hybrid DFT (HSE06) gives Zr2BiAs [P63/mmc] a theoretical E_gap of 0.0 eV. DFT (r2SCAN) predicts that B1 C6 [R-3] has a theoretical E_gap of 0.2 eV. r2SCAN+rVV10 gives Co2 Cs2 O5 [Cccm] a theoretical E_gap of 1.2 eV. hybrid DFT (HSE06) predicts that scheelite-type calcium molybdate has a theoretical E_gap of 5.1 eV. In experiments on it, the band gap is 3.79 eV (tetragonal scheelite, powder, UV-vis diffuse reflectance).